Simulation summary

- Pd2Rh (C2/m), -2.25% uniaxial deformation along [100]: GGA-PBE V/N 14.8 Å^3/atom
- CoIrMnSi (F-43m): MACE-MPA-0 (machine-learned potential) V/N 12.5 Å^3/atom
- C7Nb3Ta4 (R-3m), (0001) biaxial strain, ε = -1%: PET-OMat-S (machine-learned potential) V/N 11.2 Å^3/atom
- LaNbO4 (Cmmm): r²SCAN V/N 14.8 Å^3/atom; vs observed: LaNbO4 (C2/c): volume = 13.85 Å³/atom (diffraction)
- FeLiNb2O6 (Pmm2), P = 8 GPa: PET-OMat-S (machine-learned potential) V/N 11.4 Å^3/atom
- Cl6Cs2LiSb (P4/mmm), P4/mmm ordering, 67% unlike pairs: PET-OMat-S+D3(BJ) (machine-learned potential) V/N 29.2 Å^3/atom
- MnNBr (Cmmm), at 6 GPa: r²SCAN V/N 15.4 Å^3/atom
- wurtzite SeZn (P63mc), (0001) biaxial strain, ε = +0.75%: GGA-PBEsol V/N 22.7 Å^3/atom; vs observed: unstrained SeZn (P63mc): volume = 22.39 Å³/atom (diffraction)
- ordered Hf0.25Zr0.75O2 (Amm2), +1.5% uniaxial deformation along [100]: PET-OMAD-S (machine-learned potential) V/N 11.1 Å^3/atom
- AuBrClIn (Amm2): optB88-vdW V/N 25.5 Å^3/atom
- AlGa2InP4 (Pm), (010) biaxial strain, ε = +1.5%: GGA-PBE V/N 22.7 Å^3/atom
- N6Nb4TaV (P-6), +1% uniaxial deformation along [1-100]: CHGNet 0.3.0 (machine-learned potential) V/N 11.3 Å^3/atom
- AlAs3Ga2 (Imm2), -1.6% uniaxial deformation along [010]: GGA-PBEsol V/N 22.8 Å^3/atom
- ordered PtS0.75Se1.25 (P3m1), (0001) biaxial strain, ε = -2.4%: r2SCAN+D3(BJ) V/N 20.2 Å^3/atom
- Ge6SiSn5 (P3m1), (11-20) biaxial strain, ε = -3%: GFN1-xTB (tight binding) V/N 26.8 Å^3/atom
- CuNiMn4O8 (F-43m): MACE-MPA-0 (machine-learned potential) V/N 11.3 Å^3/atom
- ordered W0.5Mo0.5O3 (P4/mmm), P = 4 GPa: GGA-PBEsol V/N 13.5 Å^3/atom
- AsNbPTa (Cm), -2.4% uniaxial deformation along [010]: r²SCAN V/N 16.5 Å^3/atom
- AlCo2Pb2 (P-3m1), (0001) biaxial strain, ε = +1%: LDA V/N 18.2 Å^3/atom
- ordered MgS0.5Se0.5 (F-43m): GGA-PBE V/N 24.9 Å^3/atom
- BiGe2S5Sb (Cm), -0.5% uniaxial deformation along [001]: r²SCAN V/N 24.9 Å^3/atom
- CuPt-ordered Ga0.5Al0.5As: GGA-PBE V/N 23.6 Å^3/atom
- Mo2NbReS8 (P-6m2), (0001) biaxial strain, ε = -2.25%: PBE+D3(BJ) V/N 16.9 Å^3/atom
- Ge3HfN8Si2 (Pm): MACE-MPA-0 (machine-learned potential) V/N 12.6 Å^3/atom
- Ag4Li2O3 (P-3m1), P = 2 GPa: GGA-PBEsol V/N 12.2 Å^3/atom
- BiGa2N3 (Imm2): PBE+D3 V/N 14.4 Å^3/atom
- LaNaSe6Ti2 (P4/mmm): GGA-PBEsol V/N 24.0 Å^3/atom
- ordered Mo0.75W0.25S2 (Imm2), (010) biaxial strain, ε = +2%: rev-vdW-DF2 V/N 18.5 Å^3/atom
- As2NaSn2 (R-3m), (0001) biaxial strain, ε = +1%: BLYP V/N 29.8 Å^3/atom; vs observed: unstrained As2NaSn2 (R-3m): volume = 25.55 Å³/atom (diffraction)
- hexagonal Na3Sb (P63/mmc), -0.8% biaxial strain in the (0001) plane: GGA-PBEsol V/N 28.5 Å^3/atom; vs observed: unstrained Na3Sb (P63/mmc): volume = 29.48 Å³/atom (diffraction)
- ZrMoN2 (R-3m), -0.75% biaxial strain in the (0001) plane: PET-MAD-S 1.6 (machine-learned potential) V/N 11.0 Å^3/atom
- Ba2LaO9Ti3 (P-3m1): LDA V/N 12.1 Å^3/atom